Ni5Mn (Amm2, No. 38) by hybrid DFT (HSE06) → calculated bandgap energy 0.00 eV
Ti6NiPt (Pm-3), 1 + 1 superlattice by DFT (r2SCAN) → calculated bandgap energy 0.00 eV
Pd3Sc2Sm (P4/mmm, No. 123) by PBEsol+DMFT (remark: 4f levels left out) → calculated bandgap energy 0.00 eV
Hf3Ti3Au2 (Pmmm), 1 + 1 superlattice by DFT (LDA) → calculated bandgap energy 0.00 eV
MgHgS2 (I-42d) by GW (G0W0 from r2SCAN) → calculated bandgap energy 2.53 eV
Mg2SiGeO6 (C2/m, No. 12), periodic 1/1 multilayer by hybrid DFT (HSE06) → calculated bandgap energy 5.64 eV
Zn2C3 (C2/m, No. 12) by HSEsol → calculated bandgap energy 1.13 eV
Zn2Cd2SSeTe2 (P-4), 2 + 2 superlattice by hybrid DFT (HSE06) → calculated bandgap energy 1.87 eV
GaAu3Te4 (I-42m, No. 121) by DFT (r2SCAN) → calculated bandgap energy 0.00 eV
MgGeSb2 (I-42d, No. 122) by DFT (r2SCAN) → calculated bandgap energy 0.66 eV
RbO (Cmce) by PBE0 → calculated bandgap energy 4.42 eV
Co4FeNb (F-43m, No. 216) by hybrid DFT (HSE06) → calculated bandgap energy 0.00 eV
rutile WO2 (P42/mnm) by DFT (LDA) → calculated bandgap energy 0.00 eV
Pt2NbTaSe6Te2 (P3m1, No. 156), periodic 2/2 multilayer by HISS → calculated bandgap energy 0.00 eV
ordered SnS0.25Se0.75 (Pm, No. 6) by GW (G0W0 from PBEsol) → calculated bandgap energy 0.84 eV [observed: SnS0.25Se0.75 (alloy, Pnma): band gap 0.94 eV (300 K)]
Sn2Ti4CP (P-3m1, No. 164), periodic 1/1 multilayer by DFT (r2SCAN) → calculated bandgap energy 0.00 eV
TiTa (Pm-3m, No. 221), periodic 1/1 multilayer by N12-SX → calculated bandgap energy 0.00 eV
Mo2MnMgO8 (P2, No. 3), periodic 1/1 multilayer by PBEsol+DMFT (remark: doubtful: differences from other cells or methods may come from unequal k-meshes, smearings or other settings) → calculated bandgap energy 1.90 eV
GaBaSb (P3m1, No. 156) by M05 → calculated bandgap energy 0.98 eV
LiPdAu (Imma), 1 + 1 superlattice by MS0 → calculated bandgap energy 0.00 eV
PtIrRh6 (P4/nmm, No. 129), periodic 2/2 multilayer by LDA (VWN) → calculated bandgap energy 0.00 eV
YSiGe (I-4m2, No. 119), periodic 1/1 multilayer by mBEEF → calculated bandgap energy 0.00 eV
LaRhPdBiAs (P4/nmm) by DFT-PBEsol → calculated bandgap energy 0.00 eV
CoFe3 (Pmmn, No. 59) by HSE12 → calculated bandgap energy 0.00 eV
Bi2Sc3Te (P-3m1, No. 164) by r2SCAN+SOC → calculated bandgap energy 0.00 eV
AuCdTi4 (P4/mmm, No. 123), periodic 1/1 multilayer by hybrid DFT (HSE06) → calculated bandgap energy 0.00 eV
body-centered tetragonal In by WC → calculated bandgap energy 0.00 eV [observed: band gap 0 eV (a metal, no gap)]
Pt2Ge2TeSe (P21, No. 4), periodic 4/4 multilayer by TASK → calculated bandgap energy 0.67 eV
PtTe (P63/mmc, No. 194) by DFT (LDA) → calculated bandgap energy 0.00 eV [observed: PtTe (R-3m): band gap 0 eV (a metal, no gap)]
KO (Cmce) by PBEsol+D3(BJ) → calculated bandgap energy 2.46 eV
Ba2H2O2BrCl (P3m1), 2 + 2 superlattice by optPBE-vdW → calculated bandgap energy 4.49 eV
ZnInAsSe (R3m) by DFT (r2SCAN) → calculated bandgap energy 0.61 eV